Calculations on the (0 1 0) face of cryolite-type ScNa3Cl6 (3.6 Å film) with RPBE (remark: doubtful: it includes the strain energy of another functional's geometry) yield a specific surface energy of 0.33 J m⁻².
Calculations on Cs2SnPbI6 (space group Pmn21) with PET-OMat-S (machine-learned potential) yield an arithmetic mean of the Voigt and Reuss shear moduli of 4.43 GPa, a Young's modulus (Voigt–Reuss–Hill average) of 11.47 GPa, a maximum phonon frequency at Γ (simulation cell) of 126.7 cm^-1, an E_mix (ref. CsPbI3 and CsSnI3, both Pnma) of 0.080 meV per atom, a VRH Poisson's ratio of 0.294 and a longitudinal wave speed cL in a polycrystal of 1.798 km s⁻¹.
Calculations on Cu2Pt (space group Immm) with revPBE yield a DOS within ~0.4 eV of EF of 0.466 states/eV per atom.
With r²SCAN, we obtain for the (100) surface of TaWSi4 (space group C2/m) (4.0 Å film) (remark: doubtful: it includes the strain energy of another functional's geometry) a specific surface energy of 2.26 J m⁻².
With GGA-PBEsol, we obtain for a neutral arsenic monovacancy in Mg2AsBr (space group R3m) (28-atom cell) a mean outward displacement of first-shell atoms from the defect site of -0.105 angstrom and a greatest distance moved by any host atom of 0.884 angstrom.
Calculations on a two-dimensional structure of BiSbTe3 (space group R3m) (2 layers) with PBE+D3(BJ) yield a mean nearest-neighbour (NN) spacing of 3.057 angstrom, a thickness t measured between outermost atomic centres of 17.56 angstrom and a mean interlayer d-spacing of 10.10 angstrom.
Calculations on a (0001)-oriented slab of SnCdO3 (about 15 Å thick (on the ordered crystal's own axes), with Zn for the outermost Cd) with HSE06@PBE yield a calculated smallest valence-to-conduction band gap at the same k-point of 3.219 eV.
With LDA, we obtain for AlBN2 (space group Cm) a mean atomic volume of 8.4 Å3/atom.
With HSE06, we obtain for the (0 1 0) face of ordered In0.8Ga0.2As (space group Imm2) (10.8 Å film) a calculated smallest valence-to-conduction band gap at the same k-point of 1.177 eV. Experiment gives In0.8Ga0.2As (alloy, zinc blende, F-43m) a band gap of 0.51 eV (film, 300 K, photoluminescence).
Calculations on boron substituting for silicon (site 1 of 2) in ordered Sn0.2Si0.3Ge0.5 (space group I-4m2) (1 in 9) with GGA-PBEsol yield a ΔE_sub of 1.00 eV.
Calculations on the (0 1 0) face of CuCoCr (space group Imm2) (8.7 Å film) with GGA-PBEsol (remark: doubtful) yield a work function φ of 4.80 eV.
With GFN1-xTB (tight binding), we obtain for Ni5Pd2CoSi8 (space group Pm) (remark: doubtful: it relaxed to a cell whose proportions differ from the given one's by over 8%) a mean atomic volume of 14.1 Å3/atom.
Calculations on a neutral Au-on-Na antisite in NaAu2 (space group I41/amd) (under -0.5% of biaxial strain in the (001) plane, 24-atom cell, Na-rich) with revPBE yield a defect formation energy of 1.65 eV.
Calculations on SrBaF2Cl2 (space group Imma) with GGA-PBE yield a direction-averaged optical dielectric constant of 2.895 and a n∞ (orientational average) of 1.702.
With GGA-PBE, we obtain for the (001) surface of MoSi2-type Au2Al (space group I4/mmm) (13.1 Å film) (remark: doubtful: it includes the strain energy of another functional's geometry) a specific surface energy of 1.05 J m⁻².
With LDA (VWN), we obtain for a two-dimensional structure of bismoclite (BiOCl) (1 layer) a calculated smallest valence-to-conduction band gap at the same k-point of 3.372 eV. When bulk BiOCl (P4/nmm) is measured, the smallest direct gap is 3.5 eV (298 K, optical absorption).